DFT results

According to PET-OMat-S+D3(BJ) (machine-learned potential), Zn_In (site 2 of 4) in In4Se3S [P3m1, #156] (1 of 16 replaced) has a substitution energy E_sub of 0.4 eV.

According to DFT (PBE), the (11-20) surface of theta-TaN [P-6m2] (8.8 Å film) has a surface energy per unit area of 3.2 J/m².

According to DFT (PBEsol), a (11-20)-oriented ZnSiSb2 surface [R3m, #160] (t_film = 4.3 Å) has an average nearest-neighbor distance of 2.517 Å, a geometric slab thickness excluding atomic radii of 3.144 Å and a closest atom–atom distance of 2.490 Å.

At the PBE+D3(BJ) level, Al substituting for Ge (site 2 of 2) in SnGeC2 [P3m1] (1 in 8) (remark: doubtful: it includes the strain energy of another functional's geometry) shows a substitution energy E_sub of -0.2 eV.

At the PET-OMat-S (machine-learned potential) level, Pb6S5Se [C2/m, #12] shows an atomic volume of 28 Å³/atom.

At the DFT-LDA level, the (110) surface of Fe2CoNi intermetallic [Pmmm, #47] (t_film = 6.1 Å) shows a near-Fermi-level density of states (DOS, window half-width ≈ 0.2 eV) of 1.187 states/eV per atom, a spin polarisation in the vicinity of the Fermi level of -54.59 % and a largest single-site spin moment (m_max) of 2.729 μ_B.

According to PBE+D3(BJ), Se_S^0 in Pt2SSe3 [P3m1, #156] (supercell of 24 atoms) has a mean radial shift ⟨Δr⟩ of the defect's first neighbours (negative if inward) of 0.037 Å and a max. displacement of host atoms of 0.085 Å.

According to DFT (PBE), the gallium aluminum nitride GaAlN2 [R-3m, #166] has an average high-frequency dielectric constant of 6.506. Experimentally, Al0.5Ga0.5N (alloy, P63mc) has an electronic permittivity of 4.4 (film, in the basal plane, infrared ellipsometry).

At the TPSS level, a sheet of Hf2Zr2Se5S3 (remark: doubtful: it includes the strain energy of another functional's geometry) shows a mixing energy relative to isostructural HfZrSe4 and HfZrS4 sheets of 1.937 meV per atom.

At the PET-MAD-S 1.6 (machine-learned potential) level, In3Al2As2Sb3 [Imm2, #44] shows a Hill shear modulus of 25.84 GPa, an E_VRH of 66.49 GPa, a Poisson's ratio (Voigt–Reuss–Hill average) of 0.286, a Vickers hardness predicted by an empirical model of 3.902 GPa, a longitudinal sound velocity v_l (polycrystalline) of 4.121 km s⁻¹ and a v_t (polycrystal) of 2.254 km s⁻¹.

At the HSE06 hybrid DFT level, the cesium lanthanum lutetium sulfide Cs3LaLu2S6 [C2/m, #12] (remark: doubtful: it includes the strain energy of another functional's geometry) shows a mixing enthalpy with respect to R-3m CsLuS2 and R-3m CsLaS2 of 10.22 meV per atom.

At the rSCAN level, Va_Se^0 (site 1 of 4) in tantalum tungsten molybdenum selenide TaWMo2Se8 [Pmm2, #25] (24-atom cell, μ_i = μ_i(pure element)) (remark: doubtful: it includes the strain energy of another functional's geometry) shows a defect formation energy of 3.0 eV.

At the DFT (PBE) level, Gd_La in A-lanthanum oxide (1 of 12 replaced) shows a substitution energy E_sub of 0.1 eV.

At the DFT (PBE) level, the (11-20) surface of FeNiTe2 [P-3m1] (5.8 Å film) (remark: doubtful) shows a near-Fermi-level density of states (DOS, window half-width ≈ 0.2 eV) of 1.163 states/eV per atom.

At the r2SCAN+D3(BJ) level, Va_S^0 (next to 1 Ge and 2 Si) in SnSiGe2S4Se4 [Pm, #6] (supercell of 24 atoms) (remark: doubtful) shows a near-Fermi-level density of states (DOS, window half-width ≈ 0.4 eV) of 0.089 states/eV per atom.

At the HSE06@PBE level, a (100) film of Ga2O3 (about 12 Å thick, with In for the outermost Ga) shows a VBM depth below vacuum of 7.8 eV.

According to DFT (PBE), the (010) surface of Ag2Se (silver selenide) [Cmcm, #63] (t_film = 3.9 Å) has a VBM depth below vacuum of 5.2 eV.

At the DFT-LDA level, Li (lithium) [R-3m, #166] ((111) biaxial strain, ε_∥ = +2%) shows a near-Fermi-level density of states (DOS, window half-width ≈ 0.4 eV) of 0.456 states/eV per atom.

At the rev-vdW-DF2 level, Va_Nb^0 in tantalum niobium carbide Ta3Nb2C5 [C2/m, #12] (supercell of 30 atoms) shows a near-Fermi-level density of states (DOS, window half-width ≈ 0.4 eV) of 0.281 states/eV per atom.

According to DFT (PBEsol), Ni2GeSi [P21/m] (remark: without LO-TO splitting) has a highest-frequency Γ mode without LO–TO splitting of 389 cm⁻¹.

According to DFT (PBE), Si6Sn3GeC2 [P3, #143] has a hole effective mass (harmonic mean over directions) of 0.332 m₀.

According to PET-OMat-S (machine-learned potential), chalcopyrite copper indium diselenide [I-42d, #122] has an atomic volume of 25 Å³/atom. In the lab, CuInSe2 (I-42d) shows a volume of 24.29 Å³/atom (diffraction).

At the DFT (PBEsol) level, V substituting for W in W2MoSi6 [C222] (1 in 8) shows a unit cell dimension a of 4.584 Å, a lattice parameter b of 7.947 Å, a cell parameter along the c axis of 6.552 Å, a ⟨d⟩ from the doped site to its 10 NNs of 2.576 Å and a relative variation of the volume per atom of -0.529 %.

At the DFT (PBEsol) level, Cd2AsP3 [C2, #5] shows a Hill shear modulus of 25.87 GPa, an E_VRH of 66.41 GPa, an ω_max(Γ) of the simulation cell of 441.3 cm⁻¹, a mixing enthalpy with respect to I4122 CdAs2 and I4122 CdP2 of 10.94 meV per atom, a Poisson's ratio (Voigt–Reuss–Hill average) of 0.283 and a longitudinal sound velocity v_l (polycrystalline) of 4.200 km s⁻¹.

According to DFT (PBEsol), Ti3Hf2C2N3 [R3m] has a near-Fermi-level density of states (DOS, window half-width ≈ 0.4 eV) of 0.305 states/eV per atom.

At the DFT (PBE) level, the chromium iron oxide CrFeO3 [R-3, #148] shows a unit cell dimension a of 5.029 Å and a cell parameter along the c axis of 13.72 Å.

At the DFT (PBE) level, a (001)-oriented slab of NiSi (nickel monosilicide) (film thickness ~8 Å) shows a near-Fermi-level density of states (DOS, window half-width ≈ 0.2 eV) of 0.523 states/eV per atom.

At the DFT (PBEsol) level, a (001) film of LiBr (about 14 Å thick, with Na for the outermost Li) shows a conduction band minimum below the vacuum level of 1.4 eV.

According to PW91, the (11-20) surface of WC-type NbN [P-6m2] (7.3 Å film) has a near-Fermi-level density of states (DOS, window half-width ≈ 0.2 eV) of 0.541 states/eV per atom.

At the DFT (PBE) level, a neutral Sb vacancy (site 3 of 6) in InGa2Sb3 [P1] (24-atom cell, from the pure elements) (remark: doubtful: it includes the strain energy of another functional's geometry) shows a defect formation energy of 1.4 eV.

At the DFT (PBEsol) level, Ni_Co in C1b MnCoSb (1 of 8 replaced) shows a near-Fermi-level density of states (DOS, window half-width ≈ 0.4 eV) of 0.601 states/eV per atom, a net μ_spin per cell of 25.28 μ_B and a largest single-site spin moment (m_max) of 3.479 μ_B.

According to DFT (PBE), a neutral B-on-As antisite (site 2 of 2) in B5N3As2 [R3m] (40-atom cell) has a near-Fermi-level density of states (DOS, window half-width ≈ 0.4 eV) of 0.056 states/eV per atom.